Simulation summary

Compound	Space group	System	Functional	Remark	Result	expt.
tetragonal Hf2 Nb3	I4/mmm, No. 139	-	r²SCAN	-	D_calc 10.77 g/cm3; formation energy ΔEcp relative to the most competing phases 97 meV/atom; cohesion energy 6.31 eV per atom; N(EF) 1.65 per eV per atom	-
cubic F6 Hf1 K2	Fm3̄m, No. 225	-	HSE	without LO-TO splitting	highest-frequency Γ mode without LO–TO splitting 602 cm⁻¹	-
CsSbF6	R-3	gap: HSE06, wavelength: 589, thickness: 500	r2SCAN with independent particles and HSE06's gap, where absorption reaches 1 per μm	by direct transitions alone, 0.35 eV above the indirect gap	optical absorption edge taken at α = 1 μm⁻¹ 8.20 eV	-
marcasite-type RuSb2	Pnnm	-	HSE	-	computed direct band gap 0.90 eV	smallest direct gap = 0.79 eV (orthorhombic marcasite-type, single crystal, along c, infrared reflectivity)
hexagonal Be1 F4 K1 Li1	P6₃, No. 173	-	r2SCAN+rVV10	without LO-TO splitting	highest-frequency Γ mode without LO–TO splitting 879 cm⁻¹	-
β-brass (CuZn)	Pm3̄m, No. 221	-	r²SCAN	-	shear modulus 40 GPa; Young's modulus of elasticity 110 GPa	shear modulus = 36.9 GPa (298 K, Hill average of single-crystal elastic constants, ultrasonic); CuZn (bcc): Young's modulus = 98.067 GPa (polycrystal)
NaTlSe2	I-42d	-	r²SCAN	-	net magnetic moment μ 0.00 μB per atom	-
VFeP	F-43m	-	GGA-PBE	-	net magnetic moment μ 0.00 μB per atom	-